ZrO₂ [Pca2₁, #29] was studied in PET-OMat-S (machine-learned potential), where its volume equals 11.6 Å³/atom. Experiment gives it a volume of 11.28 Å³/atom (diffraction).
TiSi2C3 [Imm2] was studied in rev-vdW-DF2, where its volume equals 11.3 Å³/atom.
MgScYO4 [Aem2] (at 6 GPa) was studied in SevenNet-0 (machine-learned potential), where its volume equals 11.7 Å³/atom.
AlB₇P₈ [P6̄m2, #187] (P = 6 GPa) was studied in GFN1-xTB (tight binding), where its volume equals 14.5 Å³/atom.
Within PBE, NaBiS₂ [R3̄m, #166] (biaxial ε_∥ = +0.8%, (0001) plane) is found to have a volume of 24.6 Å³/atom.
Within PBEsol, ilmenite-type MgSnO₃ [R3̄, #148] (ordered R3̄ structure with 25% unlike-atom pairs) is found to have a volume of 11.3 Å³/atom.
magnesite (MgCO3) [R-3c] was studied in PBEsol+U, where its volume equals 9.3 Å³/atom. When it is measured, the volume is 9.29 Å³/atom (diffraction).
zinc-blende BP [F4̄3m, #216] was studied in r2SCAN, where its volume equals 11.6 Å³/atom. Measurements on it find a volume of 11.77 Å³/atom (diffraction).
LiSbS₂ [R3̄m, #166] (+1% [112̄0] uniaxial strain) was studied in PBEsol, where its volume equals 19.9 Å³/atom.
CdCuPb₂O₄ [I4mm, #107] was studied in r2SCAN+rVV10, where its volume equals 16.6 Å³/atom.
Within PBE, BaCaTi2O6 [Amm2] (-1.5% biaxial strain in the (001) plane) is found to have a volume of 12.4 Å³/atom.
HfW₅N₆ [P3̄1m, #162] was studied in PET-OMat-S (machine-learned potential), where its volume equals 10.5 Å³/atom.